| crystal | space group | case | method | result | expt. |
|---|---|---|---|---|---|
| trigonal ZrSn3SSe7 | P3m1, no. 156 | - | HSE06+D3 | calculated min. direct gap 1.681 eV | - |
| orthorhombic Bi2TeO6 | Cmce, no. 64 | -3% biaxial strain in the (100) plane | HSE | calculated min. direct gap 2.944 eV | - |
| monoclinic C9H3Cl2NO2S | C2/c, no. 15 | - | LDA | calculated min. direct gap 2.539 eV | - |
| FeSi-type ruthenium monosilicide | P213, no. 198 | +0.8% uniaxial strain along [110] | HSE | calculated min. direct gap 0.863 eV; total energy per atom referenced to zero strain 0.868 meV per atom; σ (uniaxial, tension positive) 2.684 GPa | unstrained RuSi (P213): band gap = 0.26 eV (electrical transport) |
| rhombohedral W7O6F30 | R-3, no. 148 | - | r²SCAN | calculated min. direct gap 3.603 eV | - |
| monoclinic Sn3F8 (tritin octafluoride) | P21/c, no. 14 | - | r²SCAN+rVV10 | calculated min. direct gap 3.914 eV | - |
| monoclinic Ca2LaNbO6 | P21/c, no. 14 | -1% uniaxial strain along [001] | HSE | calculated min. direct gap 5.051 eV | - |
| BiSF | P3m1 | - | rev-vdW-DF2 | calculated min. direct gap 1.537 eV | - |